First-principles data

monoclinic ordered InP<sub>0.5</sub>Sb<sub>0.5</sub> (010) (space group Cm, no. 8), 4.4 Å film by GGA-PBEsol => electron affinity 3.64 eV
trigonal HfZrCTe (space group P-3m1, no. 164) by GGA-PBEsol => elastic constant C33 287.3 GPa, elastic constant C44 124.5 GPa, Poisson's ratio (Hill average) 0.221, longitudinal speed of sound in a polycrystal 5.450 km/s, transverse speed of sound in a polycrystal 3.264 km/s, elastic Debye temperature 415.4 K
zinc-blende GaAs (space group F-43m), Ir substituting for Ga, 1 in 16 by GGA-PBEsol (remark: doubtful) => substitution energy 2.18 eV
Nb5Ir4Pd (space group P4/mmm), (110) surface, 8.0 Å film by r²SCAN => density of states within about 0.2 eV of the Fermi level 0.857 states/eV per atom
Ga2Te4Se (space group C2/m) by HSE06+D3(BJ) => formation energy -0.25 eV per atom
rhombohedral Ni<sub>2</sub>CuSn<sub>4</sub> (10-11) (space group R-3m, no. 166), 10.7 Å film by HISS => density of states within about 0.2 eV of the Fermi level 0.295 states/eV per atom
hexagonal Sb<sub>2</sub>Te by r²SCAN+rVV10 => lattice constant a 4.311 Å, lattice constant c 17.79 Å; vs observed: a = 4.272, c = 17.633 Å
tetragonal Al<sub>3</sub>NP<sub>2</sub> (space group P-4m2, no. 115), neutral N antisite on the P site (site 1 of 3), 48-atom cell, from the pure elements by MS0 (remark: doubtful: it includes the strain energy of another functional's geometry) => formation energy -0.76 eV
orthorhombic TaW<sub>5</sub>As<sub>6</sub> (space group Amm2, no. 38) by PET-OMAD-S (machine-learned potential) => volume 15.8 Å³ per atom
CoCu6 (space group R-3m) by MEAM (force field) (remark: without LO-TO splitting) => highest zone-center phonon 228 cm⁻¹
hexagonal SrCuBi (11-20) (space group P-6m2, no. 187), 9.1 Å film by r²SCAN => mean distance to the nearest neighbour 2.794 Å, distance between the film's outermost nuclei 7.174 Å, shortest distance between two atoms 2.533 Å
orthorhombic ordered Cd<sub>0.5</sub>Zn<sub>0.5</sub>Te (010) (space group Pmc2<sub>1</sub>, no. 26), 7.7 Å film by HSE => ionization energy 5.72 eV
monoclinic ordered W<sub>0.2</sub>Mo<sub>0.8</sub>Se<sub>2</sub> (space group Cm, no. 8), nanosheet, 1 layer by r²SCAN+SOC (remark: doubtful: it includes the strain energy of another functional's geometry) => formation energy -0.70 eV per atom
rhombohedral NbMo<sub>7</sub> (space group R-3m, no. 166), Sc substituting for Nb, 1 in 4 by HSE => density of states within about 0.4 eV of the Fermi level 0.398 states/eV per atom
tetragonal HfCuSn (space group P4/nmm, no. 129), Zr substituting for Hf, 1 in 8 by r²SCAN (remark: doubtful: it includes the strain energy of another functional's geometry) => substitution energy -0.45 eV
Fe2Co3 (space group I4/mmm), Ni substituting for Co (8-fold site), 1 in 15 by HSE => density of states within about 0.4 eV of the Fermi level 0.227 states/eV per atom, spin polarisation near the Fermi level -14.91 %, net spin moment of the cell 58.14 μB, largest spin moment on one atom 3.257 μB
Zr3TiSe8 (space group R-3m), In substituting for Zr, 1 in 6 by r²SCAN+D3(BJ) => substitution energy 3.94 eV
Ge2Si (space group I41/amd), neutral Si vacancy, 30-atom cell, Ge-rich by optB86b-vdW (remark: doubtful: it includes the strain energy of another functional's geometry) => formation energy 2.51 eV
monoclinic Zn<sub>3</sub>Ta<sub>2</sub>O<sub>8</sub> (space group C2/c, no. 15), Ge substituting for Zn (site 1 of 2), 1 in 6 by HSE => substitution energy 2.22 eV
MgCoGa<sub>2</sub>, film with its surfaces parallel to the (010) planes, about 7 Å thick (on the ordered crystal's own axes), with In for the outermost Ga by LDA => work function 4.35 eV
cubic ZnInSn (110) (space group F-43m, no. 216), 4.6 Å film by r²SCAN+rVV10 (remark: doubtful) => density of states within about 0.2 eV of the Fermi level 0.513 states/eV per atom
trigonal KPtO<sub>6</sub>I (11-20) (space group P312, no. 149), 5.2 Å film by HSE => mean distance to the nearest neighbour 1.906 Å, distance between the film's outermost nuclei 4.517 Å, shortest distance between two atoms 1.767 Å
rhombohedral Al<sub>2</sub>B<sub>2</sub>P<sub>3</sub>Sb (space group R3m, no. 160) by B1WC => calculated widest gap near the Fermi level 1.326 eV, calculated gap between filled and empty levels 1.326 eV
hexagonal CaO (calcia) (space group P6<sub>3</sub>/mmc, no. 194), (10-10) surface plane, 10.3 Å film by HSE => surface energy 0.78 J/m²; vs observed: CaO (Fm-3m): mean surface energy = 1.3 J/m²
cubic BaPdGe (001) (space group P2<sub>1</sub>3, no. 198), 10.1 Å film by HSE => work function 2.98 eV
cubic Ba<sub>4</sub>Fe<sub>3</sub>PbO<sub>12</sub> (space group Im-3m, no. 229) by GGA-PBEsol (remark: doubtful) => spin polarisation near the Fermi level -39.50 %
tetragonal Ta<sub>5</sub>Ru (space group P4/mmm, no. 123), Mn substituting for Ru, 1 in 4 by HSE => density of states within about 0.4 eV of the Fermi level 0.600 states/eV per atom
monoclinic K<sub>2</sub>HOBr (010) (space group P2<sub>1</sub>/m, no. 11), 6.3 Å film by LDA => electron affinity 1.82 eV
monoclinic BaCuSn (110) (space group C2/m, no. 12), 8.3 Å film by rMS-RPBEl => density of states within about 0.2 eV of the Fermi level 0.723 states/eV per atom
orthorhombic ordered Hf<sub>0.25</sub>Zr<sub>0.75</sub>Co (space group Pmmm, no. 47), neutral Zr-site vacancy (site 2 of 2), 32-atom cell by GGA-PBEsol => density of states within about 0.4 eV of the Fermi level 0.927 states/eV per atom
TiNi4Au (space group F-43m), neutral Ni vacancy, 24-atom cell by r²SCAN+rVV10 => density of states within about 0.4 eV of the Fermi level 0.808 states/eV per atom
HfTaS2Te2 (space group P3m1), neutral Ta-on-Te antisite (next to 3 Ta), 24-atom cell by r²SCAN+rVV10 => density of states within about 0.4 eV of the Fermi level 0.377 states/eV per atom